Crystal; Space group; Case; Method; Remark; Result; observed
AlB2-type TaB2; P6/mmm; -; GGA-PBEsol; -; "D(E) averaged from about 0.2 eV below to about 0.2 eV above EF 0.322 states/eV per atom; Fermi velocity averaged over the Fermi surface 8.922 10⁵ m/s; Drude ħω_p (rms average over x, y and z) 9.251 eV; ħω_p,ab 9.113 eV; ωp ∥ c 9.521 eV; bulk resistivity × MFP, directional mean 5.656 10⁻¹⁶ Ω m²"; -
Be; P63/mmc; at 6 GPa; GGA-PBEsol; -; "lattice constant a 2.220 Å; cell parameter along the c axis 3.518 Å; mass per unit volume 1.993 g/cm³; average nearest-neighbour interatomic distance 2.177 Å; min. Be–1NN distance 2.177 Å; longest Be bond length in the first coordination shell 2.220 Å"; "Be (P63/mmc) at ambient pressure: density = 1850 kg/m³ (at STP); Be (hcp, P63/mmc) at ambient pressure: a = 2.285, c = 3.583 Å"
rock-salt SrS; No. 225; -1.2% uniaxial strain parallel to [111]; optB88-vdW; -; effective mass of electrons 0.45 m0; -
calcite-type ScBO3; R-3c; -; PET-MAD-S 1.6 (machine-learned potential); -; average volume per atom 10 Å^3/atom; volume = 9.93 Å³/atom (diffraction)
Al3Ag; No. 123; lattice fixed to that of Ru3Ag; GGA-PBEsol; -; "basal-plane resistivity due to electron-phonon scattering at 300 K 2.679 μΩ·cm; phonon-limited resistivity along the c axis at 300 K 4.539 μΩ·cm; dimensionless electron–phonon coupling λel-ph 0.256; electronic mean free path ℓ at 300 K 26.28 nm"; -
B2 IrAl; -; -; DFT-LDA; -; K0 260 GPa; -
ScH2; No. 225; lattice fixed to that of LuH2; GGA-PBE; -; "D(E) averaged from about 0.2 eV below to about 0.2 eV above EF 0.286 states/eV per atom; Fermi velocity averaged over the Fermi surface 4.863 10⁵ m/s"; -
ordered Ta0.5Nb0.5B; No. 123; -; GGA-PBEsol; without LO-TO splitting; top zone-centre optical mode 606 cm^-1; -